formula & space group & case & measured & functional & result \\
\hline
Ga$_{3}$NP$_{2}$ & I$\bar{4}$m2, No. 119 & - & - & DFT (PBEsol) & volume 17 Å³/atom \\
Cd$_{2}$SiGeO$_{6}$ & R3, No. 146 & - & - & RPA@r²SCAN & formation enthalpy -2.0 eV/atom \\
lithium peroxide & P$\bar{6}$m2, No. 187 & - & LiO (P63/mmc): volume 8.47 Å³/atom (diffraction) & MACE-MPA-0+D3(BJ) (machine-learned potential) & volume 8 Å³/atom \\
strontium hafnate & Cmcm, No. 63 & Ca replacing Sr (4-fold site), 1 of 8 replaced & undoped SrHfO3 (cubic perovskite, Pm-3m): band gap 6.1 eV & DD-r²SCANH & theoretical maximum bandgap in the neighbourhood of the Fermi energy 6.727 eV; theoretical ε(lowest unoccupied) − ε(highest occupied) 6.727 eV \\